C6H10CoO6 (C2/c): calculated and measured properties

Volume: calculated: r²SCAN+U+rVV10 8.62 Å³/atom | measured: 8.79 Å³/atom (165 K, diffraction)